Calculated properties

Q: What does PBEsol give for W$_5$Ti$_3$ in I-4m2, no. 119?
A: The volume is 15.6 Å³/atom.

Task: estimate the HSEsol result for A15 IrMo$_3$.
Answer: computed bandgap energy 0.00 eV
In the lab, it shows a band gap of 0 eV (a metal, no gap).

Task: estimate the PBEsol result for InY$_3$S$_6$ in R3, no. 146.
Answer: volume 24.0 Å³/atom

Task: estimate the GW (G₀W₀@r2SCAN) result for Pb2Sn2SeSTe2 in Pm (remark: doubtful: the cells may differ in a second way, such as a distortion that only some of them made, so their differences needn't come from the stated change).
Answer: computed bandgap energy 0.52 eV